CuZr2 (No. 139) was studied in PET-OMat-S (machine-learned potential) (remark: without LO-TO splitting), where its highest optical phonon frequency at Γ equals 204 1/cm. 1T-TaSe2 (P-3m1) was studied in rev-vdW-DF2 (remark: without LO-TO splitting), where its highest optical phonon frequency at Γ equals 262 1/cm. Rb2CaH4 (No. 139) was studied in PET-MAD-S 1.6 (machine-learned potential) (remark: without LO-TO splitting), where its highest optical phonon frequency at Γ equals 1169 1/cm. Within DFT (PBEsol), Mg2AsI (No. 160) (-3% (0001) biaxial strain) (remark: without LO-TO splitting) is found to have a highest optical phonon frequency at Γ of 357 1/cm. LaB6 (No. 221) was studied in r2SCAN meta-GGA (remark: without LO-TO splitting), where its highest optical phonon frequency at Γ equals 1266 1/cm. As measured, it has a highest zone-centre phonon of 1258 cm⁻¹ (A1g, highest Raman-active mode, Raman scattering). ordered Si0.5Ge0.25Sn0.25 (No. 156) (-2% (0001) biaxial strain) was studied in SevenNet-0 (machine-learned potential) (remark: without LO-TO splitting), where its highest optical phonon frequency at Γ equals 356 1/cm. Within MACE-MPA-0 (machine-learned potential), MgIn2GeO6 (No. 187) (remark: without LO-TO splitting) is found to have a highest optical phonon frequency at Γ of 731 1/cm. NbS2 (No. 164) was studied in optB88-vdW (remark: without LO-TO splitting), where its highest optical phonon frequency at Γ equals 387 1/cm. As measured, NbS2 (3-layer polytype, R3m) has a highest zone-centre phonon of 450 cm⁻¹ (Raman spectroscopy).